PBE predicts that CoHgZr4 (space group I422) has a mass density of 8.479 g/cc, a mean NN distance of 2.808 Å, a length of lattice vector a of 6.786 Å, a unit-cell parameter c of 5.311 Å and an average distance from the Hg site to its 10 nearest neighbors of 2.838 Å. LDA (VWN) gives Ge3Se3SnTe (space group Pm) (remark: doubtful: the gap is so narrow that the bands may be inverted) an effective mass of electrons of 0.24 mₑ. PBEsol gives InSb (space group P4/mmm) (at 1 GPa) a volume per atom of 27.5 Å^3/atom. In the lab, InSb (F-43m) at ambient pressure shows a volume of 34.12 Å³/atom (diffraction). PBE gives Al2Ru (space group I4/mmm) (ε_biax = +0.5% in the (001) plane) (remark: without LO-TO splitting) a top zone-centre optical mode of 439 cm^-1. HSE06@PBE gives a sheet of Ga2SeTe a calculated direct band gap of 1.877 eV. r²SCAN gives TaGe2 (space group I4/mmm) (+3% uniaxial strain along [100]) a lowest optical phonon frequency at Γ (imaginary shown as negative) of 156.0 cm^-1. PBEsol predicts that double perovskite Ba2CaO6Os (ε_biax = +1% in the (111) plane) (remark: not the ground state) has a DOS within ~0.2 eV of E_F of 0.519 states/eV per atom, a spin polarization around the Fermi energy of 64.40 %, a highest spin magnetic moment among all atomic sites of 1.096 Bohr magnetons, an E_strained − E_unstrained of 1.486 meV atom⁻¹ and a direction-averaged in-plane stress σ_ip (positive for tension) of 1.866 GPa. PBEsol predicts that CoFe4Ni (space group Pm) (+4.5% shear deformation between [100] and [010]) has a mean NN distance of 2.396 Å, a d_min(Ni–first shell) of 2.415 Å and a d_max from Ni to its first coordination shell of 2.873 Å. PBE predicts that CHfSnTa (space group P3m1) (remark: doubtful: it includes the strain energy of another functional's geometry) has a formation energy per atom of 0.54 eV per atom. PBE predicts that Ga2Al2SbAs3 (space group Cm) has a volume per atom of 25.1 Å^3/atom. PBE predicts that alpha-BaO8P2Sn (ε_[010] = -3%, uniaxial) (remark: without LO-TO splitting) has a top zone-centre optical mode of 1136 cm^-1. PET-OMat-S (machine-learned potential) gives InN3ScY (space group P3m1) a lowest optical phonon frequency at Γ (imaginary shown as negative) of 99.20 cm^-1. r²SCAN predicts that hafnium titanate (space group P-4m2) (pressure: 6 GPa) (remark: doubtful) has an effective mass of electrons of 1.15 mₑ. PBEsol predicts that AlAsPY (space group Pmm2) has a hole eff. mass (directional harmonic avg.) of 0.776 mₑ. r²SCAN gives C2SiW (space group P63mc) a DOS within ~0.2 eV of E_F of 0.332 states/eV per atom. PET-OMat-S (machine-learned potential) predicts that Ga3Ti (space group Pm-3m) (lattice fixed to that of ScGa3) (remark: without LO-TO splitting) has a top zone-centre optical mode of 191 cm^-1. PBEsol gives EuMnCoAs2 (space group I-4m2) (+2.4% uniaxial strain along [110]) a length of lattice vector a of 3.975 Å, a unit-cell parameter c of 10.37 Å, a mass density of 8.431 g/cc, a mean NN distance of 2.467 Å, a d_min(Eu–first shell) of 3.121 Å and a d_max from Eu to its first coordination shell of 3.266 Å. r²SCAN predicts that zirconia (space group Pca21) (ε_[100] = +1.2%, uniaxial) has a volume per atom of 11.5 Å^3/atom. Experiment gives unstrained ZrO2 (Pca21) a volume of 11.28 Å³/atom (diffraction). PET-OMat-S (machine-learned potential) gives Hg3Zn5S8 (space group P3m1) a formation energy per atom of -0.52 eV per atom. PBEsol gives Ga5P4As (space group Cm) a hole eff. mass (directional harmonic avg.) of 0.210 mₑ. PET-MAD-S 1.6 (machine-learned potential) predicts that AsIn2P (space group P3m1) has a lowest optical phonon frequency at Γ (imaginary shown as negative) of 40.62 cm^-1. PBEsol predicts that Fe2Ni3Pt3 (space group P4mm) has a volume per atom of 12.6 Å^3/atom. GW (G0W0 from PBE) gives InGa3S4 (space group P3m1) a calculated electronic band gap of 2.26 eV. r²SCAN gives ReTe8Ti3 (space group P-6m2) (pressure: 0.5 GPa) a DOS within ~0.4 eV of E_F of 0.458 states/eV per atom. PBE0@PBE predicts that a sheet of Hf3S4Se2 (uniaxial strain of -0.5% in the sheet plane, transverse to the shortest primitive vector) has a CBM depth below vacuum of 4.38 eV. PET-MAD-S 1.6 (machine-learned potential) predicts that Cs2F3H3Pt (space group Fmm2) has a lowest optical phonon frequency at Γ (imaginary shown as negative) of 68.76 cm^-1. revTPSS predicts that Ge2N4Si (space group I-42d) (ε_[100] = -1.5%, uniaxial) has a calculated direct band gap of 2.553 eV. MACE-MPA-0 (machine-learned potential) gives CuGaO2 (space group P3m1) a volume per atom of 12.7 Å^3/atom. In the lab, CuGaO2 (R-3m) shows a volume of 11.32 Å³/atom (diffraction). LDA predicts that GeHfO8SiZr (space group I-4) (ε_biax = +1.6% in the (001) plane) has an effective mass of electrons of 1.59 mₑ. PBE gives BaAgFeAs2 (space group F222) a volume per atom of 23.2 Å^3/atom. r²SCAN gives Ge2Si (space group P3m1) (ε_[11-20] = -1%, uniaxial) a mean transverse normal strain of 0.158 %. PBEsol gives antipolar orthorhombic hafnium oxide (ε_biax = +1.6% in the (100) plane) (remark: doubtful) an E_strained − E_unstrained of 5.458 meV atom⁻¹.